Computed values

Compound  Space group  Case  expt.  Method  Remark  Result
Rh7Al  Fm-3m  -  -  GGA-PBEsol  without LO-TO splitting  highest phonon wavenumber at q = 0 (without LO–TO splitting) 288 1/cm
Ba5V5O14  P-3m1  at 8 GPa  -  GGA-PBEsol  -  net magnetization 0.21 μB/atom
Ti2PtCuAl2  P-6m2  -2.4% uniaxial strain along [1-100]  -  OFR2  -  D(E) averaged from about 0.2 eV below to about 0.2 eV above EF 0.893 states/eV per atom
CrCu2ZnN  P4/mmm  -  -  HSE  -  net magnetization 0.61 μB/atom
hexagonal ScNaO2  P63/mmc  -  ScNaO2 (R-3m): volume 11.77 Å³/atom (diffraction)  r²SCAN  -  cell volume per atom 11.8 Å^3/atom
orthorhombic Cu9NiPt2  Cmmm  -  -  PET-OMat-S (machine-learned potential)  without LO-TO splitting  highest phonon wavenumber at q = 0 (without LO–TO splitting) 236 1/cm
tetragonal USbSe  P4/nmm  -  -  HSE  -  calculated band-gap energy 0.00 eV
rhombohedral TiZr3HfO10  R3m  -  -  r²SCAN  -  formation energy from the elements -3.62 eV atom⁻¹
orthorhombic CoYSm  Immm  -  -  PET-OMat-S (machine-learned potential)  -  formation energy from the elements -0.10 eV atom⁻¹
rhombohedral AlGa3Co4  R-3m  -  -  MACE-MPA-0 (machine-learned potential)  without LO-TO splitting  highest phonon wavenumber at q = 0 (without LO–TO splitting) 308 1/cm
orthorhombic C2H10N2Se5  P21212  -  -  vdW-DF2  doubtful: it includes the strain energy of another functional's geometry  formation energy from the elements 0.04 eV atom⁻¹
rhombohedral BiRuNaSbO6  R3  +2.4% (0001) biaxial strain, out-of-plane dimension fixed  -  r²SCAN  -  average nearest-neighbour interatomic distance 2.096 Å; shortest bond length from Na to its first coordination sphere 2.302 Å; longest Na–neighbour distance in the first coordination sphere 2.302 Å
orthorhombic Cu7Ag2  Immm  -  -  HSE  -  D(E) averaged from about 0.2 eV below to about 0.2 eV above EF 0.260 states/eV per atom
Mg4ZnSeTe4  Cm  -  -  GGA-PBEsol  -  calculated band-gap energy 1.93 eV
monoclinic Zn2PbK2S4  C2/m  -  -  GGA-PBEsol  -  formation energy from the elements -0.88 eV atom⁻¹
NbSe2Cl2  -  2D slab, +2% in-plane uniaxial strain perpendicular to the shortest lattice vector  -  r²SCAN  -  strain energy per atom 2.331 meV/atom; uniaxial membrane stress (negative in compression) 1.107 N/m
In3N2As  I-4m2  -  -  LAK  -  D(E) averaged from about 0.2 eV below to about 0.2 eV above EF 0.128 states/eV per atom
tetragonal TiPb2O4  I4/mmm  under an applied pressure of 12 GPa  -  TM  -  calculated minimum vertical band gap 1.465 eV
Sc4CSeS2  Cmme  -  -  r2SCAN+D3(BJ)-ATM  -  formation energy from the elements -1.78 eV atom⁻¹
CaLiAs  P-6m2  -  -  GGA-PBEsol  -  second-order elastic constant C33 100.5 GPa; second-order elastic constant C44 17.03 GPa; Poisson's ratio (Hill) 0.234; speed of sound (longitudinal, polycrystalline) 5.096 km/s; transverse sound velocity vt of the polycrystalline aggregate 3.003 km/s; ΘD (elastic) 359.5 K
orthorhombic Sn2BiScBa2O9  Cmmm  fixed Ba2ScBiPb2O9 cell  -  GGA-PBEsol  -  median energy of optical excitations 5.521 eV
tetragonal ZnLiBN2  I-4m2  -  -  RPA@r2SCAN  -  formation energy from the elements -0.68 eV atom⁻¹
wurtzite GaP  P63mc  at 4 GPa  GaP (F-43m) at ambient pressure: density 4.13 g/cm³ (theoretical density); GaP (P63mc): a = 3.839, c = 6.34 Å (nanostructure, powder X-ray diffraction)  HSE  -  unit-cell edge length a 3.794 Å; lattice constant c 6.257 Å; crystal density 4.287 g/cm3; average nearest-neighbour interatomic distance 2.329 Å; shortest bond length from P to its first coordination sphere 2.329 Å; longest P–neighbour distance in the first coordination sphere 2.339 Å
rhombohedral Al4InAs4Sb  R3m  (0001) in-plane biaxial strain of +1%  -  GGA-PBEsol  -  average electron effective mass 0.07 m_e
cubic UNaK2F6  Fm-3m  -  -  GGA-PBEsol  doubtful  calculated band-gap energy 0.00 eV
monoclinic CdMgSn2Pb2Se6  C2  -  -  r²SCAN  -  cell volume per atom 26.4 Å^3/atom
orthorhombic Co3Ir  Imm2  (001) in-plane biaxial strain of -1.6%  -  GGA-PBEsol  -  net magnetization 1.21 μB/atom
rhombohedral Pt3Te2  R32  -  -  mBEEF  -  D(E) averaged from about 0.2 eV below to about 0.2 eV above EF 0.317 states/eV per atom
monoclinic Ga2K2As3  P21/c  -  volume 25.95 Å³/atom (diffraction)  r²SCAN  -  cell volume per atom 26.2 Å^3/atom
Pb2Hg2SeTe3  P-4m2  -  -  r²SCAN  -  cell volume per atom 39.4 Å^3/atom
tetragonal AlCrLa2O6  P4/mmm  -  -  GGA-PBEsol  not the ground state  ΘD (elastic) 636.9 K
rhombohedral Cr2MnGeSe6  R3  -  -  r²SCAN  -  D(E) averaged from about 0.2 eV below to about 0.2 eV above EF 0.388 states/eV per atom; spin polarization near the Fermi level 37.39 %; largest atomic spin magnetic moment 4.015 μ_B